compound  symmetry  system  theory  remark  result  measured
SrLaRu2Ge2  P4mm  -  LDA  -  density of states within about 0.2 eV of the Fermi level 0.731 states/eV per atom  -
ordered W0.5Mo0.5O3  P4/mmm  -  revTPSS  doubtful: it includes the strain energy of another functional's geometry  energy of formation -1.82 eV per atom  -
TaIr5  C2/m  -  r2SCAN  -  density 21.52 g/cm³; mean distance to the nearest neighbour 2.729 Å; lattice constant a 8.715 Å; lattice constant b 3.887 Å; lattice constant c 5.484 Å; β of the conventional cell 108.4 °  -
PbCdSSe  R-3m  -  r2SCAN  -  volume 24.6 Å³ per atom  -
ZnAs2  Pna21  -  HSE06  -  mean electron mass 0.44 electron masses  ZnAs2 (monoclinic, P21/c): electron mass 0.35 m_e
MgMn5Te6  P3m1  -  PBEsol  -  energy of formation 0.02 eV per atom  -
tetragonal TiIr  -  -0.8% uniaxial strain along [001]  PBEsol  -  volume 14.6 Å³ per atom  unstrained TiIr (P4/mmm): volume 15.21 Å³/atom (diffraction)
alpha-cristobalite GeO2  P41212  -0.8% uniaxial strain along [110]  LDA  -  volume 13.7 Å³ per atom  unstrained GeO2 (P42/mnm): volume 9.23 Å³/atom (diffraction)
ScInS2  P63/mmc  -1% biaxial strain in the (10-10) plane  PBEsol  -  mean electron mass 0.39 electron masses  -
ZrVCu2Ge4  P4mm  -  PBEsol  -  lattice constant a 3.675 Å; lattice constant c 8.825 Å; density 7.797 g/cm³; mean distance to the nearest neighbour 2.544 Å  -
MgHg2S3  Cc  -  PET-OMat-S (machine-learned potential)  -  transverse speed of sound in a polycrystal 1.771 km/s; elastic Debye temperature 201.1 K  -
HfTiGe2O8  I-4  -  r2SCAN  -  volume 9.9 Å³ per atom  -
Lu3O  R-3c  -  MACE-MPA-0 (machine-learned potential)  -  elastic constant C44 39.46 GPa; Poisson's ratio (Hill average) 0.288; longitudinal speed of sound in a polycrystal 3.384 km/s; transverse speed of sound in a polycrystal 1.846 km/s; elastic Debye temperature 221.8 K  -
Pt2NiGe3  R3m  -  HSE06  -  energy of formation -0.30 eV per atom  -
Nb4SiC5  R3m  -  rev-vdW-DF2  -  energy of formation 0.36 eV per atom  -
NbFe4Co  F-43m  -  PBEsol  -  volume 11.7 Å³ per atom  -